Computed values

According to PET-OMat-S+D3(BJ) (machine-learned potential), InSiTe2S (C2) (at 1 GPa) (remark: without LO-TO splitting) has a highest zone-center phonon frequency of 538 cm-1.
In the lab, MgZn2O3 (alloy, P63mc) shows a band gap of 3.99 eV (film, optical transmission). According to r²SCANh, MgZn2O3 (P3m1) (biaxially strained by +3% in the (0001) plane) has a computed band gap of 2.57 eV.
At the SCAN level, Cr3WSb8 (P422) shows a net magnetic moment of 0.83 μB/atom.
At the r²SCAN+D3(BJ) level, BaZn2AgGa (I4mm) shows a formation energy of -0.26 eV/atom.
At the PBEsol level, ZrMo5 (P4/mmm) (remark: without LO-TO splitting) shows a highest zone-center phonon frequency of 264 cm-1.
According to PBEsol, Na2LaBiSe2S2 (P2/m) has a volume of 25.7 Å³/atom.
According to r2SCAN, K2In2SiGe3O12 (P1) (remark: without LO-TO splitting) has a highest zone-center phonon frequency of 982 cm-1.
According to HSE06, Ru3Zn (P4/mmm) has a computed band gap of 0.00 eV.
According to HSEsol+SOC, Y2ZnGe3 (P-6m2) has a density of states within about 0.2 eV of the Fermi level of 0.231 states/eV per atom.
At the r²SCAN+D3(BJ)-ATM level, HfTa2Mo3C6 (P4/mmm) shows a volume of 10.9 Å³/atom.
According to r2SCAN, CuScS2 (I-42d) (+1.12% shear, axes [001] and [110]) has a static dielectric constant of 10.3.
According to PBEsol, Ca3AsIBr2 (P4/mmm) has a volume of 30.2 Å³/atom.
According to PBEsol, Ca3LaPd2Zn4 (C2) has a bulk modulus of 58 GPa.
According to WC, PtPdSi (P4/nmm) has a density of states within about 0.4 eV of the Fermi level of 0.190 states/eV per atom.
According to HSE06, Zn2Ge2P2SbAs (P1) (biaxially strained by +0.8% in the (001) plane) has a lowest optical phonon at the zone centre (negative if imaginary) of 76.34 cm⁻¹.
According to r²SCAN+D3(BJ), Zr3SeTe5 (P3m1) (biaxially strained by -1.6% in the (0001) plane) has a strain normal to the (0001) plane of 0.795 %.